DFT results

BaCa2Au2 (I4/mmm), (100) slab, slab thickness = 7.2 Å by r2SCAN+SOC -> density of states within about 0.2 eV of the Fermi level 0.671 states/eV per atom
HfTe3 (P21/m) by r2SCAN+rVV10 -> lattice constant a 5.898 Å, lattice constant b 3.899 Å, lattice constant c 10.18 Å [experimental value: a = 5.88, b = 3.9, c = 10.063 Å (monoclinic ZrSe3-type, 295 K, powder XRD, on the paper's own axes)]
Hf2GaAl3 (R-3m), Hf_Ga[0] center, calculated in a cell of 24 atoms by DFT-r2SCAN -> mean outward shift of the defect site's first shell of neighbours 0.044 Å, largest shift of a host atom 0.050 Å
BaZn2Sb2 (P4/nmm) by DFT-r2SCAN -> energy of formation -0.55 eV per atom
Yb3Pd4 (R-3) by DFT-PBEsol (remark: doubtful) -> density of states within about 0.4 eV of the Fermi level 6.852 states/eV per atom
chalcopyrite CuAlSe2 (I-42d) by DFT (LDA) -> computed widest gap near the Fermi level 0.875 eV, computed gap between filled and empty levels 0.875 eV [experimental value: band gap = 2.67 eV (chalcopyrite)]
Ba5Se4Te (Immm), (100) slab, slab thickness = 7.0 Å by DFT-r2SCAN -> ionization potential 3.69 eV
ZnTe, Nb_Zn center, 1-in-16 replacement by PBEsol+U -> net spin moment of the cell 2.922 μB, largest spin moment on one atom 1.716 μB
CsLiZrF6 (P312), Li_i[0] center, calculated in a cell of 27 atoms by DFT-r2SCAN (remark: doubtful: two programs disagree under PBEsol) -> largest spin moment on one atom 0.661 μB
TiN, Na_Ti center, 1-in-27 replacement by MN15-L -> density of states within about 0.4 eV of the Fermi level 0.341 states/eV per atom
Al5P2As2Sb (R3m), (11-20) slab, slab thickness = 6.0 Å by DFT (LDA) -> ionization potential 5.24 eV
CaNi2SiAs (I4mm), As_i[0] center, 25 atoms per supercell, pure elements as reference by PET-OMat-S (machine-learned potential) -> defect formation energy 3.35 eV
VNi2Zn (P4/mmm), Hg_Zn center, 1-in-8 replacement by PET-OMat-S (machine-learned potential) -> substitution energy 1.40 eV
AgBi3Te4 (I4/mmm) by MACE-MPA-0 (machine-learned potential) -> bulk modulus 38 GPa
Au5Sn (R32), Co substituting for Sn, 1 in 4 by DFT-r2SCAN (remark: doubtful) -> density of states within about 0.4 eV of the Fermi level 0.333 states/eV per atom, spin polarisation near the Fermi level -4.85 %
Na2ScTlCl6 (R3) by DD-r2SCANH -> computed widest gap near the Fermi level 6.647 eV, computed gap between filled and empty levels 6.647 eV
Ag5Cu (P4/mmm), (110) slab, slab thickness = 4.0 Å by DFT-PBEsol (remark: doubtful) -> work function 4.64 eV
La4PtSeS2 (P2/m), P_S center (site 1 of 2), 1-in-8 replacement by SCAN+rVV10 (remark: doubtful: it includes the strain energy of another functional's geometry) -> substitution energy 1.38 eV
Ti2ZrMoTe8 (P2/m) by rVV10 (remark: not the ground state) -> density of states within about 0.4 eV of the Fermi level 0.571 states/eV per atom, spin polarisation near the Fermi level 4.13 %, largest spin moment on one atom 1.222 μB
La2WO6 (P21/c) by r2SCAN+D3(BJ) -> computed widest gap near the Fermi level 3.717 eV, computed gap between filled and empty levels 3.717 eV
Pb4Sn3S2Te5 (P1), Li_Sn center (next to 3 S and 3 Te), 1-in-6 replacement by DFT-PBEsol -> substitution energy -0.94 eV
Ga8Se5S3 (P3m1), Sn_Ga center (site 2 of 8), 1-in-24 replacement by DFT (LDA) (remark: doubtful: it includes the strain energy of another functional's geometry) -> substitution energy 1.54 eV
FeCo2S4 (I41/amd), V_S[0] center, 28 atoms per supercell, pure elements as reference by DFT (LDA) (remark: doubtful: it includes the strain energy of another functional's geometry) -> defect formation energy 4.95 eV
Cu3In7 (Im-3m), Cu_In[0] center (4-fold site), calculated in a cell of 40 atoms by r2SCAN+D3(BJ)-ATM -> density of states within about 0.4 eV of the Fermi level 0.356 states/eV per atom
Pt3In (P63/mmc), (0001) slab, slab thickness = 9.2 Å by r2SCAN+rVV10 -> density of states within about 0.2 eV of the Fermi level 1.016 states/eV per atom
SrNi4In2 (I4/mcm), (101) surface, 5.5 Å film by DFT-r2SCAN -> density of states within about 0.2 eV of the Fermi level 0.811 states/eV per atom
Ga5As3Sb2 (I-4m2), (100) surface, 4.1 Å film by MS-PBEl -> ionization potential 4.81 eV
SnSi (P63/mmc) by MACE-MPA-0 (machine-learned potential) -> volume 27.4 Å³ per atom
BaPd2Al5 (Immm), (010) surface, 14.6 Å film by DFT-PBEsol -> work function 3.62 eV
HfTa2MoC3 (R3m), Nb substituting for Ta (site 1 of 2), 1 in 8 by DFT-HSE06 -> density of states within about 0.4 eV of the Fermi level 0.179 states/eV per atom
TiN3Cl3 (P-1), S_Cl center (site 2 of 3), 1-in-12 replacement by r2SCAN+rVV10 -> net spin moment of the cell 1 μB, largest spin moment on one atom 0.601 μB
Hf3ZrSe6Te2 (Cm), two-dimensional structure, 1 layer thick by rVV10 -> electron affinity 5.02 eV